First-principles data

berlinite (aluminum phosphate) (P3₂21, trigonal), -1.5% uniaxial strain along [11-20] | PET-OMat-S (machine-learned potential) | volume: 13.6 Å³ per atom [observed: unstrained AlPO4 (P3121): volume = 12.86 Å³/atom (diffraction)]
Ag₂CuAl (P4/mmm, tetragonal) | MACE-MPA-0 (machine-learned potential) | formation energy: -0.03 eV per atom
lead aluminate (Ama2, orthorhombic) | DFT (PBE) | hole mass (harmonic mean over directions): 1.616 m_e
wurtzite gallium nitride, +2.4% biaxial strain in the (0001) plane | GFN1-xTB (tight binding) | energy relative to the unstrained cell: 9.562 meV/atom | mean in-plane stress, positive in tension: 4.709 GPa